DFT results

Q: What does r2SCAN meta-GGA give for rhombohedral NaCeSe2 [R-3m]?
A: The incompressibility is 37 GPa.

Task: estimate the r2SCAN meta-GGA result for monoclinic BaZnNpN3 [P21/m].
Answer: incompressibility 94 GPa

Task: estimate the r2SCAN meta-GGA result for orthorhombic Ti3In [Pmmn].
Answer: incompressibility 107 GPa

Task: estimate the r2SCAN meta-GGA result for L12 YIn3.
Answer: incompressibility 61 GPa

Q: What does r²SCAN+rVV10 give for rhombohedral RbAl(CO3)2 [R-3m]?
A: The incompressibility is 74 GPa.

Q: What does r2SCAN meta-GGA give for tetragonal lithium hexafluorotantalate (LiTaF6) [P42/m]?
A: The incompressibility is 8 GPa.

Q: What does r2SCAN meta-GGA give for hexagonal La2AuZn2Si [P-6m2]?
A: The incompressibility is 77 GPa.

Q: What does r2SCAN meta-GGA give for hexagonal Co3Si [P63/mmc]?
A: The incompressibility is 217 GPa.

Task: estimate the r2SCAN meta-GGA result for tetragonal ZrNb2Ge2 [P4/mbm].
Answer: incompressibility 168 GPa

Q: What does r²SCAN+rVV10 give for triclinic Rb4Pb2Hf3O7 [P-1]?
A: The incompressibility is 24 GPa.

Q: What does r2SCAN meta-GGA give for rhombohedral sodium antimony hexafluoride (NaSbF6) [R-3]?
A: The incompressibility is 9 GPa.

In experiments on Cr2AlC (P63/mmc), the bulk modulus is 166 GPa (compression in a diamond-anvil cell).
Q: What does r2SCAN meta-GGA give for chromium aluminium carbide MAX phase?
A: The incompressibility is 167 GPa.

Q: What does r2SCAN meta-GGA give for hexagonal LiCaSb [P-62m]?
A: The incompressibility is 39 GPa.

Q: What does r²SCAN+rVV10 give for monoclinic KAg3Se2 [C2/m]?
A: The incompressibility is 38 GPa.

Experiment gives CePt3B (P4mm) a bulk modulus of 155 GPa (synchrotron powder XRD in a diamond anvil cell with He).
Q: What does DFT (PBE) give for tetragonal CePt3B [P4mm]?
A: The incompressibility is 174 GPa.

Task: estimate the r2SCAN meta-GGA result for orthorhombic Sc2TiAlC4 [Immm].
Answer: incompressibility 190 GPa